First-principles data

According to DFT-PBEsol, the (100) surface of Cu2Sb-type MnAlGe [P4/nmm] (7.7 Å film) has an electronic density of states near the Fermi level (within about 0.2 eV) of 0.642 states/eV per atom, an electron spin polarization in an energy window around EF of -10.12 % and a largest on-site spin moment of 2.592 μ_B.

According to DFT (LDA), a neutral Sn vacancy (site 1 of 2) in MgZnSn2O6 [R3] (40-atom cell, from the pure elements) (remark: doubtful: it includes the strain energy of another functional's geometry) has a formation energy of 10.66 eV.

At the DFT (LDA) level, the (110) surface of B2 iron rhodium (6.3-Å-thick slab) shows a work function of 5.25 eV.

According to TPSS, the (001) surface of rock-salt barium selenide [No. 225] (9.9-Å-thick slab) (remark: doubtful: it includes the strain energy of another functional's geometry) has a specific surface energy of 0.26 J/m².

According to optB86b-vdW, the (001) surface of LaGa2 [Imma] (4.2 Å film) has a calculated band gap Eg of 0.00 eV. When bulk LaGa2 (P6/mmm) is measured, the band gap is 0 eV (a metal, no gap).

According to DFT-PBEsol, a neutral Nb-on-Li antisite defect (Nb_Li) (site 1 of 2) in NbTaLi2O6 [No. 146] (40-atom supercell, elemental reference states) has a formation energy of 2.35 eV.

According to MACE-MPA-0 (machine-learned potential), the (11-20) surface of ordered Sc0.75Al0.25N [No. 166] (7.8-Å-thick slab) has a specific surface energy of 2.49 J/m².

At the DFT-PBE level, the (11-20) surface of AlGa2As3 [No. 156] (8.1-Å-thick slab) shows an average distance from each atom to its closest neighbor of 2.472 Å, a film thickness (nucleus to nucleus) of 6.641 Å and a min. internuclear distance of 2.450 Å.

According to DFT (r2SCAN), BaAlBTiO6 [No. 146] (remark: doubtful: it includes the strain energy of another functional's geometry) has an excess enthalpy over a mechanical mixture of R-3 BaB2TiO6 and R-3 BaAl2TiO6 of 78.39 meV per atom.

At the HSE06@PBE level, the (11-20) surface of wurtzite zinc sulfide (3.8-Å-thick slab) shows a calculated band gap Eg of 4.31 eV. In the lab, bulk ZnS (2H, P63mc) shows a band gap of 3.91 eV (2 K, gap at Gamma).

According to DFT-PBE, a neutral missing Ge atom (v_Ge) in zinc germanate [No. 122] (28-atom supercell, elemental reference states) (remark: doubtful: it includes the strain energy of another functional's geometry) has a formation energy of 10.40 eV.

At the DFT-PBEsol level, the (11-20) surface of NiCo2Si6 [No. 164] (3.8-Å-thick slab) shows a specific surface energy of 1.79 J/m².

At the DFT-PBE level, ferrite (iron) shows an electronic density of states near the Fermi level (within about 0.4 eV) of 0.925 states/eV per atom, an electron spin polarization in an energy window around EF of 31.21 %, a largest on-site spin moment of 2.173 μ_B, an isotropically averaged Drude plasma energy of 6.728 eV and a ρ0λ averaged over transport directions of 5.402 10⁻¹⁶ Ω m². Measurements on it find an ordered moment of 2.2 μB (for Fe, polarized neutron diffraction) and a plasma energy of 4.09 eV (Drude fit by eye to infrared optical constants).

According to revPBE+D3(BJ), the (110) surface of beta-cristobalite silica [No. 122] (7.1-Å-thick slab) (remark: doubtful: it includes the strain energy of another functional's geometry) has a specific surface energy of 1.93 J/m². When SiO2 (phase not stated) is measured, the mean surface energy is 0.287 J/m² (surface free energy in vacuo).

At the PBE+D3(BJ) level, a sheet of Sc4Se3Te3 [P2/m] (2 layers) shows a cleavage energy Ecl of 0.42 J/m².

At the DFT-PBE level, a neutral missing In atom (v_In) in CuAu-ordered In0.5Al0.5As (biaxially strained by -2.4% in the (001) plane, cell of 32 atoms) (remark: doubtful) shows a net magnetic moment of the simulation cell (spin only) of 0.038 μ_B and a largest on-site spin moment of 0.002 μ_B.